Compound & Symmetry & System & Functional & Volume [Å³/atom] & experimental value \\
\hline
Sr$_{2}$ScO$_{3}$Cl & P4/nmm & ε_[110] = -3%, uniaxial & SevenNet-l3i5+D3(BJ) (machine-learned potential) & 16.5 & - \\
LaInS2 & Amm2 & - & DFT (LDA) & 22.3 & - \\
A15 Ta$_{3}$Au & - & - & TM & 17.5 & volume = 17.78 Å³/atom (diffraction) \\
intermetallic NiCuAl & Amm2 & - & AM05 & 13.7 & - \\
intermetallic BaHgZn$_{2}$Ga & Imm2 & under an applied pressure of 2 GPa & MACE-MPA-0 (machine-learned potential) & 23.3 & - \\
Cd$_{5}$S$_{4}$Te & I-4m2 & - & DFT-r2SCAN & 27.2 & - \\
MoSbBi & I4/mmm & under an applied pressure of 2 GPa & rVV10 & 25.5 & - \\
Ca2CdI2Br4 & C2/m & - & rVV10 & 34.0 & - \\
HfZr4Cu & P4/mmm & - & DFT-r2SCAN & 21.1 & - \\
Mo3AsP2 & P-6m2 & - & DFT-PBEsol & 14.7 & - \\
RhInO4 & P21/c & - & DFT-HSE06 & 11.5 & - \\
intermetallic Pt$_{3}$Au & Cmmm & - & DFT-HSE06 & 15.7 & - \\
intermetallic La$_{2}$AgGa$_{3}$ & P3m1 & under an applied pressure of 1.5 GPa & DFT-HSE06 & 23.5 & - \\
zinc aluminate spinel & - & biaxially strained by -1% in the (001) plane & DFT-r2SCAN & 9.3 & unstrained ZnAl2O4 (Fd-3m): volume = 9.44 Å³/atom (diffraction) \\
L12 NbRu3 & Pm-3m & -0.8% biaxial strain in the (111) plane & DFT-HSE06 & 14.1 & - \\
intermetallic CaZrIr$_{2}$ & P4/mmm & - & SOGGA & 18.2 & - \\
Ga3AlSeTeS4 & Cm & - & DFT-r2SCAN & 24.1 & - \\
SrCdO2 & P3121 & - & DFT-PBEsol & 17.6 & - \\
intermetallic MgTiRuIr & F-43m & biaxially strained by +1% in the (111) plane & DFT-PBEsol & 14.5 & - \\
intermetallic AgAl & P4$_{2}$/mmc & - & TPSS & 16.4 & AgAl (R-3m): volume = 17.18 Å³/atom (diffraction) \\
CN & Pnnm & - & optB88-vdW & 6.2 & - \\
intermetallic BaPdAgGa & R3m & - & DFT-r2SCAN & 25.1 & - \\
strontium gold germanide (SrAuGe$_{3}$) & I4mm & - & SOGGA & 20.9 & - \\
intermetallic NbMo$_{5}$Ir$_{2}$ & P-4m2 & - & DFT-r2SCAN & 15.6 & - \\